Computed values

When Hg3S2Te (space group I4/mmm, No. 139) is calculated with r²SCAN+rVV10, the volume per atom is 23.3 Å³ per atom.
When layered alpha-lithium metaaluminate ((0001)-plane biaxial strain: -2.4%) is calculated with rigid-ion Morse (force field), the volume per atom is 7.7 Å³ per atom. In experiments on unstrained LiAlO2 (P41212), the volume is 10.52 Å³/atom (diffraction).
When AlLaO6Sc2 (space group R3, No. 146) (external pressure of 12 GPa) is calculated with PBE, the CBM effective mass is 1.36 mₑ.
We ran r2SCAN on CHfN2W2 (space group P3m1, No. 156) (external pressure of 2 GPa) and found that its volume per atom is 12.9 Å³ per atom.
We ran SCAN on molybdenum iron boride (Mo2FeB2) (space group P4/mbm, No. 127) (+2% axial strain in the [100] direction) and found that its magnetic moment per atom is 0.46 Bohr magnetons per atom.
When Al5AsN4 (space group I-4, No. 82) is calculated with PBEsol (remark: without LO-TO splitting), the highest Γ-point phonon frequency is 664 cm⁻¹.
When Br6K2Pb (space group P4/mnc, No. 128) is calculated with r2SCAN (remark: doubtful), the hole effective mass (harmonic mean over directions) is 1.321 mₑ.
We ran PBE+D3(BJ) on ReS2Se6W3 (space group Pm, No. 6) and found that its mean density of states in a window of roughly ±0.4 eV centred on EF is 0.224 states/eV per atom.
We ran HSEsol on Al4InN6Sc (space group Cm, No. 8) ((010)-plane biaxial strain: +1.5%) and found that its computed bandgap energy is 4.05 eV.
We ran PBE on Al2B6Fe20Mg (space group Fm-3m, No. 225) and found that its a-axis lattice constant is 10.65 Å.
When Bi2OSCl2 (space group P-4m2) (on the lattice of Bi2OSBr2) is calculated with HSE03, the computed lowest direct bandgap is 2.357 eV.
When trihafnium tetranitride (Hf3N4) (space group I-43d, No. 220) is calculated with PBE0, the computed bandgap energy is 3.61 eV. Experimentally, Hf3N4 (cubic (c-Hf3N4), I-43d) has a band gap of 1.8 eV.
When C2Nb3 (space group P6_3/mmc, No. 194) is calculated with PET-MAD-S 1.6 (machine-learned potential), the volume per atom is 13.5 Å³ per atom.
We ran PBEsol on Al2NP (space group R3m, No. 160) ((0001)-plane biaxial strain: -1.5%) and found that its lowest zone-centre optic mode frequency (negative when imaginary) is 145.1 cm⁻¹.
We ran PBEsol on Fe5Ni4Pt3 (space group Pm, No. 6) ((001)-plane biaxial strain: -1.2%) and found that its a-axis lattice constant is 5.086 Å, its lattice parameter b is 3.586 Å, its lattice parameter c is 8.214 Å, its theoretical density is 12.77 g/cm3, its mean nearest-neighbour (NN) spacing is 2.519 Å and its minimum distance from Fe to its nearest neighbors is 2.495 Å.
When Li3EuPt3Ni5 (space group R3m) is calculated with PBE+U, the magnetic moment per atom is 0.52 Bohr magnetons per atom.